DFT results

DFT (PBEsol) run on BN (F-43m), -1.5% biaxial strain in the (111) plane finished: V/N = 5.7 Å3/atom [measured: unstrained BN (F-43m): volume 5.91 Å³/atom (diffraction)]
DFT (PBE) run on NbVLi2S6 (R-3, rhombohedral) finished: V/N = 18.1 Å3/atom
SevenNet-0 (machine-learned potential) run on Zr3CN2 (P-3m1, trigonal), +2% equibiaxial strain in (0001) finished: V/N = 12.9 Å3/atom
SevenNet-0 (machine-learned potential) run on Cr3Si (Pm-3n), at 8 GPa finished: V/N = 11.1 Å3/atom [measured: Cr3Si (Pm-3n) at ambient pressure: volume 11.81 Å³/atom (diffraction)]